BaWF8 [P21/c] / r2SCAN / cell volume per atom 15 Å^3/atom
BaHg$_2$As$_2$O$_8$ [P$\bar{1}$, #2] / r2SCAN / cell volume per atom 17 Å^3/atom
lithium manganate(V) [Pmn2$_1$, #31] / HSE06 / cell volume per atom 10 Å^3/atom
Ga$_2$B$_3$ [C2/m, #12] / r2SCAN / cell volume per atom 12 Å^3/atom
VYI$_5$ [C2/m, #12] / r2SCAN+U+rVV10 / cell volume per atom 38 Å^3/atom
ZnAg$_2$Sb [C2/m, #12] / r2SCAN+rVV10 / cell volume per atom 19 Å^3/atom
Sc$_3$BiO$_6$ [Ia$\bar{3}$, #206] / r2SCAN+rVV10 / cell volume per atom 13 Å^3/atom
SrSb$_2$Te$_4$ [Cmcm, #63] / r2SCAN / cell volume per atom 35 Å^3/atom
Au$_2$GeMoO$_6$ [P3, #143] / r2SCAN / cell volume per atom 13 Å^3/atom
rubidium auride oxide [Pnma, #62] / r2SCAN / cell volume per atom 32 Å^3/atom [lab value: Rb3AuO (Pm-3m): volume 33.29 Å³/atom (diffraction)]
In$_2$CuGe$_2$N$_5$ [R$\bar{3}$m, #166] / r2SCAN / cell volume per atom 12 Å^3/atom
ScWGe2 [Pnma, No. 62] / r2SCAN / cell volume per atom 17 Å^3/atom